CHGNet 0.3.0 (machine-learned potential) run on SnGeSi6 [Pm], +1.5% shear strain between [100] and [001] finished: elastic strain energy = 0.154 meV per atom, shear stress = 0.155 GPa
PET-OMAD-S (machine-learned potential) run on Ta4MoW5 [P4/mmm] (remark: without LO-TO splitting) finished: top zone-centre optical mode = 237 cm-1
M05-2X run on Ag2SrBaP2 [P-3m1], -1.2% biaxial strain in the (0001) plane finished: calculated band gap = 2.60 eV
HSE06 run on CdRhNiIn [F-43m] finished: calculated band gap = 0.00 eV
HSE06 run on VCdInBr6 [P312], on the lattice of InMnVBr6 finished: calculated band gap = 0.00 eV
r2SCAN run on AuPd3 [I4/mmm] (remark: doubtful) finished: density of electronic states g(E) within roughly 0.2 eV on either side of the Fermi level = 1.512 states/eV per atom, mean Fermi velocity ⟨vF⟩ = 2.452 10⁵ m/s
PET-OMAD-S+D3(BJ) (machine-learned potential) run on CaAg2Se2 [P-3m1] finished: lowest optical phonon frequency at Γ (imaginary shown as negative) = 68.15 cm-1
r2SCAN run on Ga2InN3 [I-4m2], +1.5% uniaxial strain along [001] finished: lattice parameter along the a axis = 3.272 Å, c = 14.33 Å, mass per unit volume = 6.414 g/cc, average nearest-neighbor distance = 1.998 Å, minimum distance from N to its nearest neighbors = 1.968 Å, d_max from N to its first coordination shell = 2.142 Å
PBEsol run on HgMgSi2Sb4 [I-4] finished: Hill-averaged shear modulus GH = 21.36 GPa, VRH-averaged elastic modulus E = 56.01 GPa, C11 = 70.99 GPa, C12 = 39.43 GPa, C13 = 40.22 GPa
PET-OMAD-S (machine-learned potential) run on TaW3Si8 [P4/mmm] finished: bulk modulus B0 = 204 GPa
MS0 run on Cu2SiS3 [Imm2] finished: E_form = -0.42 eV per atom
PBEsol run on Mg4SnZnO6 [P-3m1] (remark: doubtful) finished: average ε∞ = 6.977, orientationally averaged refractive index in the long-wavelength limit = 2.641
PBEsol run on ZrSrSi2O7 [C2], +1% biaxial strain in the (001) plane finished: elastic strain energy = 1.579 meV per atom, average in-plane stress (σxx + σyy)/2 (tensile > 0) = 1.968 GPa
r2SCAN+rVV10 run on Nb2Pd [Fmmm], +0.5% biaxial strain in the (100) plane finished: calculated band gap = 0.00 eV
PBEsol run on CrNi2Ag [P4/mmm], at 2.5 GPa finished: lowest optical phonon frequency at Γ (imaginary shown as negative) = 109.0 cm-1
PBEsol run on InAlS3 [R3c] finished: orientationally averaged refractive index in the long-wavelength limit = 2.889
r2SCAN+rVV10 run on SrCaW2O8 [I-4] (remark: doubtful) finished: reciprocal of the direction-averaged inverse hole effective mass = 2.264 m₀
r2SCAN run on Ti2VGeSi5 [C2] finished: average distance from the V site to its 10 nearest neighbors = 2.643 Å
r2SCAN+SOC run on BiBa6Sb2Br3 [C2/m] finished: reciprocal of the direction-averaged inverse hole effective mass = 0.608 m₀
PBEsol run on GaV3O8 [Cm], -3.6% uniaxial strain along [010] finished: magnetic moment = 0.17 μ_B/atom
EAM (force field) run on CuAu3 [Pm-3m], +2.4% shear strain between [110] and [001] finished: elastic strain energy = 1.379 meV per atom, shear stress = 1.199 GPa
r2SCAN run on CuLaAs2 [R-3m] finished: E_form = -0.63 eV per atom
HSE06 run on BaGaAlSe4 [P4/nbm], -1.5% biaxial strain in the (001) plane finished: calculated min. direct gap = 3.129 eV, elastic strain energy = 2.398 meV per atom, average in-plane stress (σxx + σyy)/2 (tensile > 0) = -0.898 GPa
r2SCAN-L run on Cr5Ti [C2/m] finished: volume per atom = 12.0 Å^3/atom
PBEsol run on PtCuF6 [R-3], -2% uniaxial strain along [0001] finished: volume per atom = 12.3 Å^3/atom [experiment: unstrained PtCuF6 (P-1): volume = 12.28 Å³/atom (diffraction)]
PBEsol run on Cd4Hg2STe5 [P3m1] (remark: without LO-TO splitting) finished: top zone-centre optical mode = 260 cm-1
r2SCAN run on Ag3TiF7 [R3m], +2% uniaxial strain along [11-20] finished: elastic strain energy = 0.692 meV per atom, uniaxial stress (tension positive) = 0.809 GPa
HSE06 run on ZnCdMg2Se4 [Cm] finished: transverse elastic wave velocity in the polycrystal = 2.082 km/s, θD from elastic constants = 234.3 K
HSE06 run on KSeO2F [P21/m], +1.6% uniaxial strain along [100], other dimensions held (remark: without LO-TO splitting) finished: top zone-centre optical mode = 936 cm-1
PET-OMat-S (machine-learned potential) run on Li2KBP2 [I4/mmm] finished: lowest optical phonon frequency at Γ (imaginary shown as negative) = 87.01 cm-1
PBEsol run on Cu2Zn3 [R-3m], on the lattice of Pd2Zn3 finished: density of electronic states g(E) within roughly 0.2 eV on either side of the Fermi level = 0.235 states/eV per atom
r2SCANh run on Ga2MgO4 [Cmcm], on the lattice of MgAl2O4 finished: calculated band gap = 5.63 eV